PBEsol predicts that the (10-10) surface of CoAg (P63/mmc) (9.2 Å film) has a magnetic moment of 0.82 μB per atom. PBE+U gives NaCrF4 (P2/m, No. 10) a magnetic moment of 0.50 μB per atom. PBEsol gives the (100) surface of ThCo2Sn2 (P4/nmm) (8.8 Å film) a magnetic moment of 0.00 μB per atom. RPBE predicts that the (11-20) surface plane of CoCu (P-6m2, No. 187) (thickness t = 12.3 Å) has a magnetic moment of 0.81 μB per atom. rVV10 predicts that the (110) surface plane of Co2Cu2Al (Imm2, No. 44) (thickness t = 4.1 Å) has a magnetic moment of 0.58 μB per atom. PBE+U gives rock-salt manganese(II) oxide (Fm-3m, No. 225) (remark: not the ground state) a magnetic moment of 2.50 μB per atom. When Fe0.6Ni0.4 (alloy, Fm-3m) is measured, the saturation moment per atom is 1.8 μB (experimental value quoted from Swartzendruber et al.). WC predicts that Fe3Ni2 (C2/m, No. 12) has a magnetic moment of 1.82 μB per atom. Measurements on GdFe3 (R-3m) find a saturation moment per atom of 0.4475 μB. PBEsol+U predicts that GdFe3 (R-3m, No. 166) has a magnetic moment of 2.96 μB per atom. LDA gives Co2Pd (P-3m1) a magnetic moment of 1.25 μB per atom. PBE gives the (111) surface plane of beta-cobalt (thickness t = 10.0 Å) a magnetic moment of 1.64 μB per atom. PBE predicts that the (001) surface plane of nickel (thickness t = 7.0 Å) has a magnetic moment of 0.68 μB per atom. In experiments on FeB (Pnma), the saturation moment per atom is 0.56 μB (FeB type, bulk magnetic measurements). PBEsol predicts that iron monoboride (Pnma, No. 62) has a magnetic moment of 0.55 μB per atom. LDA predicts that the (110) surface plane of CoNiCu2 (Pmmm, No. 47) (thickness t = 8.1 Å) has a magnetic moment of 0.51 μB per atom. LDA gives L12 Fe3Ga (Pm-3m) a magnetic moment of 1.61 μB per atom. LDA gives the (0001) surface of C40 VSi2 (P6422) (10.6 Å film) a magnetic moment of 0.12 μB per atom. PBEsol predicts that the (110) surface plane of CoTi (Pm-3m, No. 221) (thickness t = 8.3 Å) (remark: doubtful) has a magnetic moment of 0.05 μB per atom. PBEsol predicts that the (100) surface plane of Mn2Fe2Co (C2/m, No. 12) (thickness t = 11.5 Å) has a magnetic moment of 2.00 μB per atom. LDA gives the (11-20) surface plane of CoZnOS (P3m1, No. 156) (thickness t = 5.2 Å) a magnetic moment of 0.75 μB per atom. LDA gives a nanosheet of TiGaCl6 (R3, No. 146) (1 layer thick) a magnetic moment of 0.12 μB per atom. rev-vdW-DF2 predicts that a nanosheet of CdMnCl4 (C2/m, No. 12) (2-layer-thick film) has a magnetic moment of 0.83 μB per atom. PBEsol gives PrHg2 (P6/mmm, No. 191) (remark: not the ground state) a magnetic moment of 0.95 μB per atom. revTPSS gives H4MnO2Br2 (C2/m, No. 12) (remark: not the ground state) a magnetic moment of 0.56 μB per atom. HSE06 predicts that CuC2N2S2 (P-1, No. 2) (remark: not the ground state) has a magnetic moment of 0.14 μB per atom. LDA gives HfVTe4 (P2/m, No. 10) a magnetic moment of 0.20 μB per atom.